When monoclinic Mg3SeS2 (Cc) is calculated with r²SCAN+rVV10, the volume per atom is 24 Å3/atom. We ran DFT-r2SCAN on tetragonal Ti2Ga3 (P4/m) and found that its volume per atom is 15 Å3/atom. As measured, Ti2Ga3 (P4/m) has a volume of 15.84 Å³/atom (diffraction). We ran r²SCAN+rVV10 on orthorhombic Sn5S4Cl2 (Pma2) and found that its volume per atom is 29 Å3/atom. When rhombohedral ordered Sn0.8Ge0.2Te0.8Se0.2 (R3m) is calculated with HSE06+D3, the volume per atom is 29 Å3/atom. When orthorhombic NaMnVO4 (Pnma) is calculated with r²SCAN+U, the volume per atom is 12 Å3/atom. In the lab, NaMnVO4 (Pnma) shows a volume of 12.49 Å³/atom (293 K, diffraction). We ran DFT-r2SCAN on tetragonal LaIrGe (I4_1md) and found that its volume per atom is 23 Å3/atom. When orthorhombic Hf3AlO (Cmcm) is calculated with DFT-r2SCAN, the volume per atom is 16 Å3/atom. When tetragonal BaLaO (P4/nmm) is calculated with DFT-r2SCAN, the volume per atom is 39 Å3/atom. We ran r²SCAN+rVV10 on tetragonal Zn2SiTe4 (I-42m) and found that its volume per atom is 30 Å3/atom. We ran r²SCAN+rVV10 on tetragonal Zr2CuSb3 (P-4m2) and found that its volume per atom is 22 Å3/atom. When it is measured, the volume is 22.51 Å³/atom (diffraction). When cubic ordered GaAs0.75P0.25 (P-43m) is calculated with DFT-r2SCAN, the volume per atom is 22 Å3/atom. When monoclinic Ag2Zn3 (C2/m) is calculated with r²SCAN+rVV10, the volume per atom is 15 Å3/atom.